Calculated properties

## AlGaIn2N4 (P3m1, #156), biaxially strained by -0.5% in the (0001) plane
PBEsol results
lattice constant a: 3.318 Å
lattice constant c: 10.96 Å
density: 6.075 g/cm³
mean distance to the nearest neighbour: 1.990 Å
shortest distance from In to its first shell of neighbours: 2.095 Å
longest distance from In to its first shell of neighbours: 2.172 Å

## MoNbS4 (R3m, #160), uniaxially strained by -0.8% along [1-100]
PBE+D3(BJ) results
lattice constant a: 3.210 Å
lattice constant c: 35.27 Å
density: 4.993 g/cm³
mean distance to the nearest neighbour: 2.424 Å
shortest distance from S to its first shell of neighbours: 2.406 Å
longest distance from S to its first shell of neighbours: 2.451 Å

## Cu2V4O9 (P-3c1)
PBE+U results
lattice constant a: 5.059 Å
lattice constant c: 14.04 Å

## In4P2AsSb (Cm)
PBEsol results
lattice constant a: 14.27 Å
lattice constant b: 4.303 Å
lattice constant c: 7.463 Å
density: 5.285 g/cm³
mean distance to the nearest neighbour: 2.589 Å
β of the conventional cell: 100.1 °

## rock-salt PbTe (Fm-3m)
LDA results
lattice constant a: 6.390 Å
density: 8.524 g/cm³
mean distance to the nearest neighbour: 3.195 Å
shortest distance from Te to its first shell of neighbours: 3.195 Å
longest distance from Te to its first shell of neighbours: 3.195 Å
expt.: a = 6.46 Å (single crystal, 300 K), density 8.15 g/cm³ (altaite, natural mineral)

## Au2Mn (I4/mmm, #139), at 10 GPa
PBE results
lattice constant a: 3.315 Å
lattice constant c: 8.631 Å
density: 15.72 g/cm³
mean distance to the nearest neighbour: 2.722 Å
shortest distance from Mn to its first shell of neighbours: 2.722 Å
longest distance from Mn to its first shell of neighbours: 2.931 Å
expt.: Au2Mn (body-centred tetragonal, I4/mmm) at ambient pressure: a = 3.363 Å (powder, Debye-Scherrer X-ray diffraction), density 15.33 g/cm³ (powder, Debye-Scherrer X-ray diffraction)

## Hf3O8Si (C2/m, #12), biaxially strained by +2% in the (010) plane
PBE results
lattice constant a: 9.471 Å
lattice constant b: 6.160 Å
lattice constant c: 4.839 Å
density: 8.136 g/cm³
mean distance to the nearest neighbour: 1.942 Å
shortest distance from O to its first shell of neighbours: 1.830 Å

## AgAl3Cu (Cm, #8)
r2SCAN results
lattice constant a: 8.805 Å
lattice constant b: 2.882 Å
lattice constant c: 6.910 Å
density: 5.518 g/cm³
mean distance to the nearest neighbour: 2.642 Å
β of the conventional cell: 120.0 °

## AsBiCd2Te6 (P31m, #157)
PBE results
lattice constant a: 7.180 Å
lattice constant c: 7.294 Å
density: 6.499 g/cm³
mean distance to the nearest neighbour: 2.889 Å

## Cd8SSe4Te3 (P3m1, #156), biaxially strained by -1% in the (0001) plane
PBE results
lattice constant a: 4.428 Å
lattice constant c: 29.49 Å
density: 5.405 g/cm³
mean distance to the nearest neighbour: 2.700 Å
shortest distance from Cd to its first shell of neighbours: 2.565 Å
longest distance from Cd to its first shell of neighbours: 2.866 Å

## CoHo8In3 (P63mc, #186)
PBE results
lattice constant a: 10.32 Å
lattice constant c: 6.983 Å
expt.: a = 10.286, c = 6.903 Å (X-ray powder diffraction)

## LiO6RbTa2 (P4/mmm, #123)
PBEsol results
lattice constant a: 5.631 Å
lattice constant c: 3.976 Å
density: 7.247 g/cm³
mean distance to the nearest neighbour: 2.152 Å

## Ga2SSe (P-6m2, #187), P-6m2-ordered, unlike-pair fraction 33%
PBE+D3(BJ) results
lattice constant a: 3.695 Å
lattice constant c: 15.65 Å
density: 4.497 g/cm³
mean distance to the nearest neighbour: 2.417 Å

## C6GdLa2V2 (I4/mmm, #139)
PBE+U results
lattice constant a: 3.906 Å
lattice constant c: 21.23 Å

## CdHgSe4Zn2 (P3m1, #156)
PBEsol results
lattice constant a: 4.135 Å
lattice constant c: 13.73 Å
density: 6.202 g/cm³
mean distance to the nearest neighbour: 2.515 Å
shortest distance from Cd to its first shell of neighbours: 2.599 Å
longest distance from Cd to its first shell of neighbours: 2.619 Å

## Ge2S5Sb2 (Cm, #8), biaxially strained by +1% in the (001) plane
r2SCAN results
lattice constant a: 12.41 Å
lattice constant b: 5.532 Å
lattice constant c: 8.658 Å
density: 4.148 g/cm³
mean distance to the nearest neighbour: 2.474 Å
shortest distance from S to its first shell of neighbours: 2.355 Å